Simulation summary

[SevenNet-0 (machine-learned potential)] HfTi2SiO8 (space group Imm2): atomic volume = 10.5 Å3/atom
[DFT (PBEsol)] ordered Sc2Mg0.5Zn0.5Ga (space group P4/mmm): atomic volume = 18.8 Å3/atom
[r2SCAN meta-GGA] CoNi5Zn6 (space group Cmmm): atomic volume = 11.6 Å3/atom
[MACE-MPA-0 (machine-learned potential)] AgAl10Cu2Pt3 (space group Amm2): atomic volume = 15.1 Å3/atom
[PET-OMAD-S (machine-learned potential)] AlSr (space group R-3m): atomic volume = 36.0 Å3/atom
[PET-OMat-S (machine-learned potential)] CPd3 (space group R-3c): atomic volume = 13.4 Å3/atom
[MACE-MPA-0 (machine-learned potential)] Cd2GaLiS4 (space group I-42m): atomic volume = 23.4 Å3/atom
[DFT (PBEsol)] PdSnSr (space group P-62m): atomic volume = 23.7 Å3/atom
[mBEEF] Ba2O9PbSrZr2 (space group P-3m1): atomic volume = 15.0 Å3/atom
[DFT (PBEsol)] As5BGa2In2 (space group Cm): atomic volume = 22.5 Å3/atom
[DFT (PBEsol)] Ba3Pd2Cu2 (space group C2/m): atomic volume = 26.8 Å3/atom
[Stillinger-Weber (force field)] HgZn4S4Se (space group Imm2): atomic volume = 21.5 Å3/atom
[r2SCAN+D3(BJ)-ATM] wolframite-type MgMoO4 (space group P2/c): atomic volume = 10.8 Å3/atom [measured: MgMoO4 (C2/m): volume 13.23 Å³/atom (293 K, diffraction)]
[r2SCAN meta-GGA] Al2BP2As (space group I-4m2): atomic volume = 18.1 Å3/atom
[r2SCAN meta-GGA] Cu2Pt3 (space group P4/m): atomic volume = 13.9 Å3/atom
[DFT-LDA] Ga2GeMgN4 (space group Amm2): atomic volume = 11.3 Å3/atom
[PET-OMat-S (machine-learned potential)] Ir2Ni (space group I4/mmm): atomic volume = 13.4 Å3/atom
[r2SCAN meta-GGA] AlNiY2 (space group P4/mmm): atomic volume = 21.4 Å3/atom
[PET-OMat-S (machine-learned potential)] CuInMg2S4 (space group I-42m): atomic volume = 22.4 Å3/atom
[PET-OMAD-S (machine-learned potential)] NaAuC2 (space group P-6m2): atomic volume = 21.7 Å3/atom
[r2SCAN meta-GGA] BeGeSb2 (space group I-42d): atomic volume = 25.4 Å3/atom
[DFT (PBEsol)] CoO6ReSr2 (space group P21/c) (remark: not the ground state): atomic volume = 11.9 Å3/atom [measured: CoO6ReSr2 (I4/m): volume 12.30 Å³/atom (diffraction)]
[DFT (PBEsol)] AgCd2GaSe4 (space group Fmm2): atomic volume = 26.2 Å3/atom
[rev-vdW-DF2] MoSeTe (space group P63mc): atomic volume = 22.8 Å3/atom
[r2SCAN-L] Al3BaMn (space group Pm-3m): atomic volume = 21.5 Å3/atom
[DFT (PBEsol)] Al4As4CdSe (space group Cm): atomic volume = 23.8 Å3/atom
[MACE-MPA-0 (machine-learned potential)] ordered RhCoHgAl0.5Ga0.5 (space group P-4m2): atomic volume = 15.0 Å3/atom
[HSE06 hybrid DFT] ordered Sc4SnSe0.5S2.5 (space group Immm): atomic volume = 19.8 Å3/atom
[PET-OMat-S (machine-learned potential)] Hf2ZrNbN3 (space group R3m): atomic volume = 13.3 Å3/atom
[DFT (PBEsol)] Fe10MnPt (space group P1) (remark: doubtful): atomic volume = 10.5 Å3/atom
[DFT (PBEsol)] Co2Ir2NbTi (space group Amm2): atomic volume = 13.2 Å3/atom
[SevenNet-l3i5 (machine-learned potential)] KAsF4 (space group C2): atomic volume = 18.3 Å3/atom